Computed values

Sr2CoB2O6 (C2/m, No. 12), +3% equibiaxial strain in (001) / DFT-PBEsol / lattice constant a: 9.213 Å / lattice constant b: 5.287 Å / lattice constant c: 5.937 Å / density: 4.606 g/cm³ / mean distance to the nearest neighbour: 1.672 Å / shortest distance from B to its first shell of neighbours: 1.375 Å
RhNi2Cu2Al5 (P4mm, No. 99), -1% equibiaxial strain in (001) / DFT-r2SCAN / lattice constant a: 2.911 Å / lattice constant c: 14.65 Å / density: 6.450 g/cm³ / mean distance to the nearest neighbour: 2.508 Å / shortest distance from Ni to its first shell of neighbours: 2.461 Å / longest distance from Ni to its first shell of neighbours: 2.936 Å
Sc2FeAlC (P4/mmm, No. 123), 9 GPa / DFT-r2SCAN / lattice constant a: 4.438 Å / lattice constant c: 3.592 Å / density: 4.337 g/cm³ / mean distance to the nearest neighbour: 2.177 Å / shortest distance from Fe to its first shell of neighbours: 1.796 Å / longest distance from Fe to its first shell of neighbours: 1.796 Å
Nb2WVS8 (Pmm2) / r2SCAN+D3(BJ) / lattice constant a: 3.262 Å / lattice constant b: 12.18 Å / lattice constant c: 5.645 Å / density: 5.015 g/cm³ / mean distance to the nearest neighbour: 2.409 Å
MoTiCSi (R3m, No. 160), 3 GPa / DFT-r2SCAN / lattice constant a: 3.054 Å / lattice constant c: 19.08 Å / density: 5.944 g/cm³ / mean distance to the nearest neighbour: 2.236 Å / shortest distance from Mo to its first shell of neighbours: 2.114 Å / longest distance from Mo to its first shell of neighbours: 2.114 Å
Ta3W2Mo3 (Pmmm, No. 47), +2% equibiaxial strain in (001) / DFT-r2SCAN / lattice constant a: 4.616 Å / lattice constant b: 4.636 Å / lattice constant c: 6.327 Å / density: 14.70 g/cm³ / mean distance to the nearest neighbour: 2.793 Å / shortest distance from Mo to its first shell of neighbours: 2.787 Å
O (P42/mnm), at 4.5 GPa / HSE06+D3 (remark: doubtful: two programs disagree under rVV10) / lattice constant a: 4.095 Å / mean distance to the nearest neighbour: 1.206 Å / shortest distance from O to its first shell of neighbours: 1.206 Å / longest distance from O to its first shell of neighbours: 1.206 Å / change in volume: -30.26 %
Nb4WSe10 (R3m), +3% biaxial strain in the (0001) plane / r2SCAN+rVV10 / lattice constant a: 3.534 Å / lattice constant c: 94.97 Å / density: 6.523 g/cm³ / mean distance to the nearest neighbour: 2.610 Å / shortest distance from W to its first shell of neighbours: 2.583 Å / longest distance from W to its first shell of neighbours: 2.586 Å
chalcopyrite cadmium tin arsenide, -1.5% equibiaxial strain in (110) / DFT-PBEsol / lattice constant a: 6.102 Å / lattice constant c: 11.83 Å / density: 5.747 g/cm³ / mean distance to the nearest neighbour: 2.607 Å / shortest distance from Cd to its first shell of neighbours: 2.613 Å / longest distance from Cd to its first shell of neighbours: 2.628 Å [measured: unstrained CdSnAs2 (chalcopyrite, I-42d): a = 6.094, c = 11.918 Å (x-ray diffraction), density 5.72 g/cm³]
CaSiF6 (calcium fluorosilicate) (R-3, No. 148), uniaxial [0001] strain of -1% / DFT-HSE06 (remark: doubtful: the pseudopotential, basis or grid may have caused an error) / lattice constant a: 5.540 Å / density: 2.520 g/cm³ [measured: unstrained CaSiF6 (R-3): a = 5.35, c = 13.583 Å (laboratory powder X-ray diffraction); unstrained CaSiF6 (tetragonal): density 2.662 g/cm³]
Cu4SiGeTe6 (Cm, No. 8), -0.8% equibiaxial strain in (100) / DFT-r2SCAN / lattice constant a: 7.313 Å / lattice constant b: 12.48 Å / lattice constant c: 7.229 Å / density: 5.931 g/cm³ / mean distance to the nearest neighbour: 2.540 Å / shortest distance from Ge to its first shell of neighbours: 2.594 Å
NbNiSi3 (Cmmm, No. 65), uniaxial [001] strain of -1.6% / DFT-r2SCAN / lattice constant a: 3.841 Å / lattice constant b: 20.30 Å / lattice constant c: 3.624 Å / density: 5.545 g/cm³ / mean distance to the nearest neighbour: 2.274 Å / shortest distance from Nb to its first shell of neighbours: 2.698 Å
Ba4CuAgAu2O8 (I4/mmm, No. 139), 7.5 GPa / DFT-r2SCAN / lattice constant a: 5.421 Å / lattice constant c: 17.60 Å / density: 7.979 g/cm³ / mean distance to the nearest neighbour: 2.122 Å / shortest distance from Au to its first shell of neighbours: 1.964 Å / longest distance from Au to its first shell of neighbours: 1.966 Å
YFe2Ge2 (I4/mmm, No. 139), +0.75% equibiaxial strain in (001) / DFT-PBEsol / lattice constant a: 3.981 Å / density: 7.385 g/cm³ / mean distance to the nearest neighbour: 2.465 Å / shortest distance from Fe to its first shell of neighbours: 2.307 Å / longest distance from Fe to its first shell of neighbours: 2.307 Å / strain normal to the (001) plane: -1.034 % [measured: unstrained YFe2Ge2 (ThCr2Si2-type tetragonal, I4/mmm): a = 3.968, c = 10.463 Å (X-ray powder diffraction refinement)]
HgTe (mercury telluride) (P63/mmc, No. 194), 2 GPa / DFT-PBEsol (remark: doubtful: the k-mesh, or the interpolation on it, may be too coarse) / lattice constant a: 4.824 Å / lattice constant c: 6.346 Å / mean distance to the nearest neighbour: 2.785 Å / shortest distance from Te to its first shell of neighbours: 2.785 Å / longest distance from Te to its first shell of neighbours: 2.785 Å
CuO2F (C2221, No. 20) / DFT-PBEsol (remark: doubtful) / lattice constant a: 5.727 Å
SrCoGaO6 (P312, No. 149) / DFT-r2SCAN / lattice constant a: 5.016 Å / lattice constant c: 5.364 Å / density: 4.436 g/cm³ / mean distance to the nearest neighbour: 1.910 Å
Ga3Al2P4Sb (Cm) / DFT-r2SCAN / lattice constant a: 13.12 Å / lattice constant b: 3.956 Å / lattice constant c: 9.685 Å / density: 3.865 g/cm³ / mean distance to the nearest neighbour: 2.388 Å / β of the conventional cell: 119.5 °
VWGe4 (C2/m, No. 12) / DFT-r2SCAN / lattice constant a: 8.814 Å / lattice constant b: 3.295 Å / lattice constant c: 6.574 Å / density: 9.846 g/cm³ / mean distance to the nearest neighbour: 2.653 Å / β of the conventional cell: 111.9 °
K2Au2ZrTe4 (C222, No. 21) / DFT-HSE06 / lattice constant a: 6.149 Å / lattice constant b: 15.09 Å / lattice constant c: 6.383 Å / density: 6.021 g/cm³ / mean distance to the nearest neighbour: 2.984 Å
bcc vanadium / DFT-r2SCAN / lattice constant a: 2.987 Å / density: 6.347 g/cm³ / mean distance to the nearest neighbour: 2.587 Å / shortest distance from V to another atom: 2.587 Å [measured: a = 3.024 Å (A2, 298 K), density 6 g/cm³ (bc cubic, 293 K)]
Hf3Zr3N2 (R32, No. 155) / DFT-r2SCAN / lattice constant a: 5.605 Å / lattice constant c: 15.65 Å / density: 9.795 g/cm³ / mean distance to the nearest neighbour: 2.241 Å / shortest distance from Hf to its first shell of neighbours: 2.220 Å / longest distance from Hf to its first shell of neighbours: 2.220 Å
V3Te4 (C2/m, No. 12) / DFT-PBEsol / lattice constant a: 14.01 Å / lattice constant b: 3.563 Å / lattice constant c: 6.570 Å / density: 7.467 g/cm³ / mean distance to the nearest neighbour: 2.644 Å / β of the conventional cell: 115.9 ° [measured: a = 14.099, b = 3.715, c = 6.687 Å (single crystal, single-crystal diffraction, on the paper's own axes)]
Pb4Zn2Se3Te3 (C2/m) / DFT-r2SCAN / lattice constant a: 18.79 Å / lattice constant b: 4.296 Å / lattice constant c: 9.083 Å / density: 7.309 g/cm³ / mean distance to the nearest neighbour: 2.874 Å / β of the conventional cell: 101.9 °